DFT results

RbFe3(CO3)4 in C2 by r²SCAN+U -> volume 11.1 Å³ per atom
Cu₃SbSe₄ in Pmn2₁ by r2SCAN -> volume 22.6 Å³ per atom [experiment: Cu3SbSe4 (I-42m): volume 22.59 Å³/atom (diffraction)]
Ca₂FeSbO₆ in I4/m by r²SCAN+U -> volume 11.7 Å³ per atom
Sc2Ni3Si5 in Cmc21 by r2SCAN -> volume 13.7 Å³ per atom
Zr₃RhCu₂ in Cmmm by r2SCAN -> volume 17.4 Å³ per atom
Cs₂SeBr₂F₄ in I4/mmm by r²SCAN+rVV10 -> volume 24.0 Å³ per atom
FrKAuSb in P2₁/m by r²SCAN+rVV10 -> volume 37.5 Å³ per atom
LaMgGe₂ in I4₁/amd by r2SCAN -> volume 22.9 Å³ per atom
Ti5Rh6In in P2/m by r2SCAN -> volume 15.0 Å³ per atom
HfNb₂Pd in P4mm by r2SCAN -> volume 18.1 Å³ per atom
Rb₂S₂O₃·H₂O in C2/m by r2SCAN -> volume 16.5 Å³ per atom
V₄C₂PS in P6̄m2 by r2SCAN -> volume 11.1 Å³ per atom
Cr₆CoRh₅ in Immm by r2SCAN -> volume 13.3 Å³ per atom
LaGa6 in P4/nbm by r2SCAN -> volume 20.3 Å³ per atom
Sc₃NiIr₂Al₃ in P6̄2m by r2SCAN -> volume 16.5 Å³ per atom
Ca₄Pd₄Si₃ in C2/c by r2SCAN -> volume 19.9 Å³ per atom
Co₂MnNb₄Se₁₂ in C2/m by r²SCAN+rVV10 -> volume 21.3 Å³ per atom
Zr₂Ni₉Ga in P4/mmm by r2SCAN -> volume 12.2 Å³ per atom
ordered RbMg₀.₂₅Cd₀.₇₅Cl₃ in Im3̄m by r²SCAN+rVV10 -> volume 27.0 Å³ per atom
La8IrPt2 in C2/m by r2SCAN -> volume 33.0 Å³ per atom
PtAu₂Sn₄ in C2/m by r2SCAN -> volume 23.1 Å³ per atom
ScNbCo₄ in F4̄3m by r2SCAN -> volume 13.2 Å³ per atom
NaHg₂O₂Br in P6₂22 by r2SCAN -> volume 20.5 Å³ per atom
PbIrBr₆ in C2/m by r²SCAN+rVV10 -> volume 32.9 Å³ per atom